compound & symmetry & case & functional & result & observed \\
\hline
CaAgSb & Pnma, no. 62 & - & DFT (r2SCAN) & volume 25.0 A^3/atom & volume = 24.75 Å³/atom (diffraction) \\
YRuIn$_{5}$ & P4/mmm, no. 123 & - & DFT (r2SCAN) & magnetic moment 0.00 Bohr magnetons per atom & - \\
Ba3Ga3TaSi2O14 & P321 & - & DFT (r2SCAN) & degree of elongation of the equilibrium particle shape 1.19; Wulff shape flatness 1; area-weighted mean surface energy from the Wulff construction 1.11 J/m²; formation energy ΔE$_{f}$ for a 5 nm crystallite -2.788 eV per atom & - \\
MgPdSi & P6$_{3}$/mmc, no. 194 & - & DFT (r2SCAN) & calculated band gap E$_{g}$ 0.00 eV & - \\
La$_{7}$Ta$_{8}$SbO$_{8}$N$_{16}$ & P1, no. 1 & - & hybrid DFT (HSE06) & mass density 9.08 g/cm3; signed distance to the hull of all other phases (positive above) 88 meV atom⁻¹ & - \\
VCr2C2 & Cmcm & (130) surface & r²SCAN+rVV10 & surface energy 2.37 J/m² & - \\
PdV$_{2}$O$_{6}$ & P$\bar{1}$, no. 2 & - & r²SCAN+U & modulus of elasticity in shear 46 GPa; modulus of elasticity in tension 116 GPa & - \\
Nb$_{36}$Ga$_{17}$C$_{18}$P & P$\bar{6}$m2, no. 187 & - & DFT (r2SCAN) & modulus of elasticity in shear 109 GPa; modulus of elasticity in tension 275 GPa & - \\
TiV2Mo & Immm & - & r²SCAN+rVV10 & B$_{0}$ 166 GPa & - \\
kesterite Cu2ZnSnSe4 & I-4 & - & DFT (r2SCAN) & mass density 5.64 g/cm3; signed distance to the hull of all other phases (positive above) 6 meV atom⁻¹; E$_{coh}$ per atom 3.30 eV per atom & density = 5.643 g/cm³ (calculated from measured lattice parameters) \\
uranium trialuminide (UAl$_{3}$) & Pm$\bar{3}$m, no. 221 & - & DFT (r2SCAN) & magnetic moment 0.00 Bohr magnetons per atom & - \\
HfVB4 & P6/mmm & dilute Al solute & DFT (r2SCAN) & dilute heat of solution of Al -0.08 eV; solution energy of Al at the solubility limit 0.11 eV; change in crystal volume on incorporating a single aluminum impurity 1.1 Å^3 & - \\